Simulation summary

## CoAg5 (P4/mmm)
vdW-DF-C09 results
remark: doubtful: it includes the strain energy of another functional's geometry
energy of formation: 0.2 eV/atom

## monoclinic Ga2In2Se3Te (Cm), under biaxial strain of -1% in the (100) plane
HSE06+D3(BJ) results
computed smallest direct gap: 1.385 eV
energy relative to the unstrained cell: 1.756 meV/atom
mean in-plane stress, positive in tension: -1.058 GPa

## tetragonal ScSr2O3H (I4mm)
PBEsol results
energy of formation: -2.6 eV/atom

## monoclinic ZnHg3Cd2S6 (Cm)
SevenNet-0 (machine-learned potential) results
energy of formation: -0.4 eV/atom

## monoclinic Ga2Rb2SeTe3 (C2)
SevenNet-l3i5 (machine-learned potential) results
remark: without LO-TO splitting
top optical phonon: 217 cm-1

## trigonal Cs2ZrCl6 (caesium zirconium chloride) (P-3m1), uniaxial strain ∥ [1-100]: +1%
HSE06 results
computed smallest direct gap: 5.068 eV
energy relative to the unstrained cell: 0.185 meV/atom
uniaxial stress, positive in tension: 0.177 GPa
expt.: Cs2ZrCl6 (Fm-3m): optical gap 4.77 eV (nanostructure, UV-visible absorption onset)

## Hf3ZrCN3 (Immm)
PET-MAD-S 1.6 (machine-learned potential) results
volume: 12 Å³/atom

## tetragonal Au3PdTi2 (P4mm)
r2SCAN results
density: 13.41 g/cm³
mean distance to the nearest neighbour: 2.759 Å
lattice constant a: 3.400 Å
lattice constant c: 8.497 Å
mean distance from the Ti site to its 10 nearest neighbours: 2.793 Å

## monoclinic ZrHfLa2O7 (Cm)
HSE06 results
computed band gap: 5.7 eV

## trigonal Zr3TiSSe7 (P3m1)
LDA results
density of states within about 0.4 eV of the Fermi level: 0.264 states/eV per atom

## SrCaNBr (R3m)
BLYP+D3(BJ) results
computed band gap: 2.3 eV

## cubic Zn2Ge (Fm-3m)
MS-B86bl results
density of states within about 0.2 eV of the Fermi level: 0.212 states/eV per atom
mean Fermi velocity: 10.56 10⁵ m/s

## cubic HfCo2Sc (Fm-3m)
v2-sregTM results
density of states within about 0.2 eV of the Fermi level: 0.396 states/eV per atom
mean Fermi velocity: 5.680 10⁵ m/s
spin polarisation near the Fermi level: 60.47 %
largest spin moment on one atom: 0.924 μB

## hexagonal BiTeF (P6_3mc), under biaxial strain of +1% in the (0001) plane
HSE06 results
computed band gap: 1.9 eV

## cubic GaCoCuSc (F-43m), constrained to the ScIrCoGa lattice
HSE06 results
computed band gap: 0.0 eV

## tetragonal GaAgGeSe4 (I-4)
r2SCAN results
lowest optical phonon at the zone centre (negative if imaginary): 48.52 cm⁻¹
mean electronic relative permittivity: 7.550
long-wavelength refractive index (mean over directions): 2.748

## monoclinic ordered Rb0.75Li0.25I2 (Cm)
PBEsol results
mean electron mass: 0.58 m_e

## Cd2GeSiAs4 (I-4)
SG4 results
remark: without LO-TO splitting
top optical phonon: 377 cm-1

## TaPt2 (Immm)
r2SCAN results
longest distance from Ta to its first shell of neighbours: 2.872 Å

## monoclinic SnCdCu2S2Se2 (C2), under biaxial strain of -0.75% in the (001) plane
PBEsol results
computed band gap: 0.0 eV

## orthorhombic AlIn3SbAs3 (Pmm2)
r2SCAN results
mean electron mass: 0.03 m_e

## orthorhombic Nb2WTaP4 (Fmm2), constrained to the TaWMo2P4 lattice
PBEsol results
density of states within about 0.2 eV of the Fermi level: 0.289 states/eV per atom

## rhombohedral ZnCd3STe3 (R3m), under biaxial strain of +3% in the (11-20) plane
HSE06 results
computed smallest direct gap: 0.863 eV
energy relative to the unstrained cell: 13.62 meV/atom
mean in-plane stress, positive in tension: 2.291 GPa

## Ta3W5 (Im-3m)
r2SCAN results
density: 18.37 g/cm³
mean distance to the nearest neighbour: 2.779 Å
lattice constant a: 6.418 Å
mean distance from the Ta site to its 8 nearest neighbours: 2.779 Å

## CaLaAsS (R3m)
r2SCAN+D3(BJ) results
remark: doubtful
static permittivity: 20

## orthorhombic MoLaN3 (Pmc2_1), uniaxial strain ∥ [010]: +0.8%
PBEsol results
remark: without LO-TO splitting
top optical phonon: 908 cm-1

## Ni5Pd (R32)
r2SCAN results
density of states within about 0.2 eV of the Fermi level: 1.321 states/eV per atom
spin polarisation near the Fermi level: -78.65 %
largest spin moment on one atom: 0.799 μB

## rhombohedral YNaSSe (R3m)
LDA results
hole mass (harmonic mean over directions): 0.481 m_e

## tetragonal Au2RuTi (P4/mmm)
r2SCAN results
energy of formation: -0.3 eV/atom

## tetragonal CuScSe2 (P-42_1m), constrained to the ScCuS2 lattice
GW (G₀W₀@r2SCAN) results
computed smallest direct gap: 1.579 eV

## orthorhombic Pt2Mo (Immm), uniaxial strain ∥ [010]: -2%
MEAM (force field) results
lowest optical phonon at the zone centre (negative if imaginary): 94.45 cm⁻¹

## rhombohedral Sr2AsCl (R-3m), under biaxial strain of +3% in the (0001) plane
r2SCAN results
lowest optical phonon at the zone centre (negative if imaginary): 77.27 cm⁻¹
mean electronic relative permittivity: 4.997
long-wavelength refractive index (mean over directions): 2.236